Computed values

Boltzmann transport with scattering in proportion to the density of states (r2SCAN's bands fitted to HSE06's, with spin-orbit coupling) gives Y3CuSnSe7 in P63 (temperature: 900, bands: hse06, doping: 19) a Seebeck coefficient with 10¹⁹ electrons per cm³ at 900 K, with scattering in proportion to the density of states of -379 μV/K and a Seebeck coefficient with 10¹⁹ holes per cm³ at 900 K, with scattering in proportion to the density of states of 372 μV/K. r²SCAN predicts that Hg3SeS2 in Imm2, #44 has a calculated band gap of 0.00 eV. perturbation theory (r2SCAN) gives W3Se5S in C2/m, #12 (temperature: 300, bands: hse06, carriers: holes, doping: 19) an electronic permittivity, as AMSET was given it of 11.5. Boltzmann equation in the hybrid HSE06 predicts that orthorhombic ZnGeN2 in Pna21 has a share of the lattice thermal conductivity that is tunnelling between modes at 300 K by the Boltzmann equation in HSE06 of 0.34 %, a ratio of the best direction's lattice thermal conductivity to the worst's at 300 K by the Boltzmann equation in HSE06 of 1.08, a lattice thermal conductivity in its worst direction at 300 K by the Boltzmann equation in HSE06 of 61.19 W/(m K), a mean width of the phonons, as a share of their frequency, at 300 K by the Boltzmann equation in HSE06 of 0.71 % and a mean lattice thermal conductivity in HSE06 at 300 K of 63.68 W/(m K). r2SCAN, from the elastic constants gives HgGaSbTe in R3m, #160 a longitudinal sound speed of a polycrystal of 3.34 km/s, a shear sound speed of a polycrystal of 1.82 km/s and a Debye temperature from the elastic constants of 189 K. r²SCAN gives half-Heusler NbCoSn a lattice thermal conductivity in its best direction at 300 K by the Boltzmann equation in r2SCAN of 22.63 W/(m K). r2SCAN+U predicts that In2V2O7 in C2/m, #12 has a bulk modulus of 133 GPa. r2SCAN+rVV10 predicts that ZnBe3Te4 in P-43m, #215 has an energy of formation of -0.46 eV/atom. r²SCAN gives a BiAlTeCl4(110) slab in I-4, #82 a surface energy of 0.11 J/m2. r²SCAN gives Mg3Ga in Pm-3m, #221 a phonon-limited resistivity at 300 K along the best direction of 8.10 μΩ cm. Boltzmann equation in r2SCAN gives chalcopyrite magnesium silicon arsenide a share of the lattice thermal conductivity that is tunnelling between modes at 300 K by the Boltzmann equation in r2SCAN of 0.61 %, a ratio of the best direction's lattice thermal conductivity to the worst's at 300 K by the Boltzmann equation in r2SCAN of 1.02, a lattice thermal conductivity in its worst direction at 300 K by the Boltzmann equation in r2SCAN of 20.92 W/(m K), a mean width of the phonons, as a share of their frequency, in r2SCAN at 300 K of 0.5 % and a mean lattice thermal conductivity in r2SCAN at 300 K of 21.06 W/(m K). phonons alone in PBEsol, with the spins held in order, at 300 K gives MnFeB2 in Pmc21 a phonon-limited resistivity at 300 K of 51.18 μΩ cm and a phonon-limited mean free path of electrons at 300 K of 4.9 nm. r²SCAN predicts that MgAl2SiN4 in Pmn21, #31 has an electronic permittivity of 4.14, a lowest optical vibration at Γ of 230 cm⁻¹ and a highest vibration at Γ, with the longitudinal shift of 985 cm⁻¹. r2SCAN+rVV10 gives VIr8 in I4/mmm, #139 a volume of 13.9 Å³/atom. derived from displacements and Berry phases for the dielectric response (r2SCAN+U) predicts that rhombohedral BiFeO3 in R3c has a mean frequency of the polar vibrations of 139 cm⁻¹. Boltzmann equation in PBEsol gives scheelite-type lutetium vanadate in I41/a, #88 (temperature: 300, grain: 20) a mean lattice thermal conductivity at 300 K by the Boltzmann equation in PBEsol of 5.57 W/(m K), a lattice thermal conductivity in its worst direction at 300 K by the Boltzmann equation in PBEsol of 4.93 W/(m K), a ratio of the best direction's lattice thermal conductivity to the worst's at 300 K by the Boltzmann equation in PBEsol of 1.19, a mean width of the phonons, as a share of their frequency, at 300 K by the Boltzmann equation in PBEsol of 2.05 %, a share of the lattice thermal conductivity that is tunnelling between modes at 300 K by the Boltzmann equation in PBEsol of 6.76 % and a mean lattice thermal conductivity in grains of 20 nm at 300 K by the Boltzmann equation in PBEsol of 2.71 W/(m K). In experiments on LuVO4 (I41/amd), the thermal conductivity is 8 W/(m K) (single crystal, along c, undoped, approximate literature average). r²SCAN predicts that ZrNb2C2 in Immm, #71 has a resistivity at 300 K of a square wire 8 nm wide in r2SCAN, with any correction for spin-orbit coupling of 21.1 μΩ cm, a Drude lifetime of the electrons at 300 K in r2SCAN, with any correction for spin-orbit coupling of 16.5 fs, a phonon-limited resistivity at 77 K by Ziman's formula in r2SCAN, with any correction for spin-orbit coupling of 1.69 μΩ cm, a plasma energy in r2SCAN, with any correction for spin-orbit coupling of 4.10 eV, a rise of the phonon-limited resistivity with temperature at 300 K of 0.443 % per K and a ratio of the highest to the lowest resistivity by direction in r2SCAN, with any correction for spin-orbit coupling of 3.60. a thermal average over PBEsol's bands (fitted to HSE06's) predicts that Na2CuP in Cmcm has an electrons' conductivity mass of 0.30 mₑ. r²SCAN predicts that the (210) surface of orthorhombic Y2TiO5 in Pnma has an ionization energy of 6.58 eV. r2SCAN+rVV10 gives a (100)-oriented surface of Tl2B12H12 (thallium dodecahydro-closo-dodecaborate) in Fm-3, #202 a surface energy of 0.21 J/m2. r²SCAN predicts that α-pearl ash has a volume of 16.2 Å³/atom. In the lab, K2CO3 (P21/c) shows a volume of 15.66 Å³/atom (diffraction). r²SCAN predicts that Fe13Ge3 in Pm-3m, #221 has a shear modulus of 33 GPa and a Young's modulus of 91 GPa. Boltzmann equation in r2SCAN+U predicts that La5V2O12 in C2 (remark: without scattering by spins) has a ratio of the best direction's lattice thermal conductivity to the worst's at 300 K by the Boltzmann equation in r2SCAN+U of 1.33, a lattice thermal conductivity in its worst direction at 300 K by the Boltzmann equation in r2SCAN+U of 1.99 W/(m K) and a mean lattice thermal conductivity in r2SCAN+U at 300 K of 2.34 W/(m K). PBEsol, with the gap widened to HSE06's gives YGaN2 in Pmc21, #26 an electronic permittivity with the gap widened to HSE06's of 5.9 and a static permittivity with the gap widened to HSE06's of 13.6.